Computed values

compound & measured & method & modulus of elasticity in shear (isotropic) [GPa] & Young's modulus of a randomly oriented polycrystal [GPa] & effective isotropic Poisson ratio & c$_{11}$ [GPa] & c$_{12}$ [GPa] & c$_{13}$ [GPa] \\
\hline
alpha-Bi$_{2}$Te$_{3}$ & shear modulus 18 GPa (polycrystal, 300 K, resonant ultrasound), Young's modulus 32 GPa, C11 68.5 GPa (280 K, ultrasound), C12 21.77 GPa (single crystal, 300 K), C13 27.04 GPa (single crystal, 300 K) & vdW-DF3-opt2 & 19.1 & 47.3 & 0.239 & 66.6 & 17.0 & 20.2 \\